Simulation summary

Q: What does MACE-MPA-0+D3(BJ) (machine-learned potential) give for a two-dimensional (2D) nanosheet of ZrTiSn2S8 (P2, No. 3) (1-layer-thick film)?
A: The formation energy is -0.87 eV/atom.

Q: What does PBEsol+D3 give for the zincblende gallium mononitride (110) surface (t_film = 6.4 Å) (remark: doubtful: it includes the strain energy of another functional's geometry)?
A: The surface energy is 2.32 J/m2.

Q: What does DFT (PBE) give for a slab model of the (10-10) surface of elemental ruthenium (Ru) (≈7-Å-thick layer)?
A: The calculated band gap is 0.00 eV.

Q: What does DFT (PBEsol) give for the ordered Sn0.5Si0.5O2 (100) surface (I-4, No. 82) (t_film = 10.5 Å)?
A: The surface energy is 0.62 J/m2.

Task: estimate the r2SCAN meta-GGA result for the AlBiO3 (11-20) surface (R-3, No. 148) (t_film = 10.1 Å).
Answer: electron affinity 2.99 eV

Q: What does HSE06@PBE give for As-site Sn in K2AgAs (Cmcm, No. 63) (doped with 25% tin)?
A: The calculated gap between filled and empty levels is 0.633 eV, the net spin moment of the cell is 1 μB and the largest spin moment on one atom is 0.152 μB.

Task: estimate the PBE+D3(BJ) result for a neutral Sn-on-Se antisite (next to 3 Nb) in NbSnS2Se2 (P3m1) (24-atom cell, from the pure elements).
Answer: formation energy 1.44 eV

Q: What does DFT (PBEsol) give for the (100) surface of TiNbO4 (I-4m2) (5.9 Å film)?
A: The mean distance to the nearest neighbour is 1.900 Å, the distance between the film's outermost nuclei is 4.540 Å and the shortest distance between two atoms is 1.796 Å.

Q: What does r2SCAN meta-GGA give for Mg6Zn2Te7Se (Imm2)?
A: The mean electron effective mass is 0.77 m_e.

Q: What does DFT-LDA give for face-centered cubic gold?
A: The density of states within about 0.4 eV of the Fermi level is 0.280 states/eV per atom.

Task: estimate the MACE-MPA-0+D3(BJ) (machine-learned potential) result for elemental selenium (Se) (C2, No. 5) (remark: doubtful: it relaxed to a cell whose proportions differ from the given one's by over 8%).
Answer: volume 28.7 Å³/atom
When Se (P21/c) is measured, the volume is 30.13 Å³/atom (diffraction).

Q: What does vdW-DF-C09 give for Hf2ZrTiS8 (P2/m, No. 10)?
A: The hole mass (harmonic mean over directions) is 0.673 m_e.